Task: estimate the PBE+D3(BJ) result for 1T-HfS2 in P-3m1, #164 (+1% (0001) biaxial strain) (remark: without LO-TO splitting).
Answer: highest-frequency Γ mode without LO–TO splitting 329 1/cm
Measurements on unstrained HfS2 (1T, P-3m1) find a highest zone-centre phonon of 340.2 cm⁻¹ (300 K, Raman scattering).

Task: estimate the GGA-PBEsol result for SnCSi14 in P-42m, #111 (remark: without LO-TO splitting).
Answer: highest-frequency Γ mode without LO–TO splitting 616 1/cm

Task: estimate the PET-OMat-S (machine-learned potential) result for LaHg2 in P6/mmm, #191 (-2% (0001) biaxial strain) (remark: without LO-TO splitting).
Answer: highest-frequency Γ mode without LO–TO splitting 120 1/cm

Q: What does PET-OMAD-S (machine-learned potential) give for In3GaAs4 in P-43m, #215 (using the In3GaSb4 cell parameters) (remark: without LO-TO splitting)?
A: The highest-frequency Γ mode without LO–TO splitting is 169 1/cm.

Task: estimate the GFN1-xTB (tight binding) result for ZrV4N5 in I4/mmm, #139 (remark: without LO-TO splitting).
Answer: highest-frequency Γ mode without LO–TO splitting 550 1/cm

Q: What does MACE-MPA-0+D3(BJ) (machine-learned potential) give for Hf2SiGeO8 in I-4 (remark: without LO-TO splitting)?
A: The highest-frequency Γ mode without LO–TO splitting is 820 1/cm.

Q: What does PBEsol+U give for CsCu3O2 in P-3m1, #164 (remark: without LO-TO splitting)?
A: The highest-frequency Γ mode without LO–TO splitting is 622 1/cm.

Q: What does MACE-MPA-0 (machine-learned potential) give for InAlN2 in Pmn21 (at 1.5 GPa) (remark: without LO-TO splitting)?
A: The highest-frequency Γ mode without LO–TO splitting is 713 1/cm.

Task: estimate the MACE-MPA-0+D3(BJ) (machine-learned potential) result for CdZnSnO4 in Pmc2_1, #26 (remark: doubtful: it relaxed to a cell whose proportions differ from the given one's by over 8%; without LO-TO splitting).
Answer: highest-frequency Γ mode without LO–TO splitting 629 1/cm

Q: What does SevenNet-l3i5 (machine-learned potential) give for In2GaAs3 in Imm2, #44 (-1% (001) biaxial strain) (remark: without LO-TO splitting)?
A: The highest-frequency Γ mode without LO–TO splitting is 223 1/cm.

Task: estimate the GGA-PBEsol result for Hg2SSe in P3m1, #156 (remark: without LO-TO splitting).
Answer: highest-frequency Γ mode without LO–TO splitting 243 1/cm

Task: estimate the PET-OMat-S (machine-learned potential) result for LaCu2 in P6/mmm, #191 (P = 3 GPa) (remark: without LO-TO splitting).
Answer: highest-frequency Γ mode without LO–TO splitting 189 1/cm

Q: What does PET-OMAD-S (machine-learned potential) give for Na3BrI2 in P4/mmm, #123 (remark: without LO-TO splitting)?
A: The highest-frequency Γ mode without LO–TO splitting is 171 1/cm.

Task: estimate the GGA-PBEsol result for α-PbO2-type SnO2 (+2% (010) biaxial strain) (remark: without LO-TO splitting).
Answer: highest-frequency Γ mode without LO–TO splitting 694 1/cm
In the lab, unstrained SnO2 (rutile, P42/mnm) shows a highest zone-centre phonon of 776 cm⁻¹ (single crystal, B2g, Raman).

Task: estimate the rev-vdW-DF2 result for In2AlSb3 in I-4m2, #119 (+1% (001) biaxial strain) (remark: without LO-TO splitting).
Answer: highest-frequency Γ mode without LO–TO splitting 290 1/cm

Task: estimate the MACE-MPA-0 (machine-learned potential) result for K2ZnZrO4 in F-43m, #216 (remark: without LO-TO splitting).
Answer: highest-frequency Γ mode without LO–TO splitting 882 1/cm

Q: What does MACE-MPA-0 (machine-learned potential) give for CaF2-type NiSi2 (remark: without LO-TO splitting)?
A: The highest-frequency Γ mode without LO–TO splitting is 269 1/cm.

Q: What does GFN1-xTB (tight binding) give for ZrTi3O8 in P2 (at 5 GPa) (remark: without LO-TO splitting)?
A: The highest-frequency Γ mode without LO–TO splitting is 727 1/cm.

Q: What does GGA-PBE give for GdLuO3 in P3m1, #156 (remark: without LO-TO splitting)?
A: The highest-frequency Γ mode without LO–TO splitting is 497 1/cm.

Task: estimate the MACE-MPA-0 (machine-learned potential) result for a nanosheet of CrCl3 (remark: without LO-TO splitting).
Answer: highest-frequency Γ mode without LO–TO splitting 354 1/cm

Q: What does GGA-PBEsol give for Y2Sc3N5 in R-3m, #166 (remark: without LO-TO splitting)?
A: The highest-frequency Γ mode without LO–TO splitting is 603 1/cm.

Task: estimate the GGA-PBE result for MoAl2 in I4/mmm, #139 (remark: without LO-TO splitting).
Answer: highest-frequency Γ mode without LO–TO splitting 300 1/cm

Task: estimate the GGA-PBE result for a sheet of MoTe2 (-0.5% biaxial strain in its plane) (remark: without LO-TO splitting).
Answer: highest-frequency Γ mode without LO–TO splitting 284 1/cm

Task: estimate the PBE+D3(BJ) result for W2Mo2S3Se5 in P3m1, #156 (P = 4 GPa) (remark: without LO-TO splitting).
Answer: highest-frequency Γ mode without LO–TO splitting 446 1/cm

Task: estimate the GGA-PBE result for frankdicksonite (BaF2) (+1.6% strain applied along the [111] axis) (remark: without LO-TO splitting).
Answer: highest-frequency Γ mode without LO–TO splitting 229 1/cm
Measurements on unstrained BaF2 (fluorite, Fm-3m) find a highest zone-centre phonon of 240.9 cm⁻¹ (single crystal, 300 K, Raman spectroscopy).

Task: estimate the MACE-MPA-0 (machine-learned potential) result for YLuO3 in P3m1, #156 (remark: without LO-TO splitting).
Answer: highest-frequency Γ mode without LO–TO splitting 493 1/cm

Q: What does r²SCAN+D3(BJ)-ATM give for Ca2H3PO6 in P-62m, #189 (remark: without LO-TO splitting)?
A: The highest-frequency Γ mode without LO–TO splitting is 3875 1/cm.

Q: What does GGA-PBE give for CuZnO2 in P3m1, #156 (remark: without LO-TO splitting)?
A: The highest-frequency Γ mode without LO–TO splitting is 472 1/cm.

Q: What does rigid-ion Morse (force field) give for CaSc2TiO6 in Imm2, #44 (remark: without LO-TO splitting)?
A: The highest-frequency Γ mode without LO–TO splitting is 811 1/cm.

Task: estimate the PBEsol+D3 result for InTe in Fm-3m, #225 (remark: without LO-TO splitting).
Answer: highest-frequency Γ mode without LO–TO splitting 93 1/cm

Task: estimate the r²SCAN+D3(BJ) result for AgAlSSe in R3m, #160 (+3% (0001) biaxial strain) (remark: without LO-TO splitting).
Answer: highest-frequency Γ mode without LO–TO splitting 526 1/cm

Q: What does MACE-MPA-0 (machine-learned potential) give for KYHf2S6 in Amm2, #38 (remark: without LO-TO splitting)?
A: The highest-frequency Γ mode without LO–TO splitting is 406 1/cm.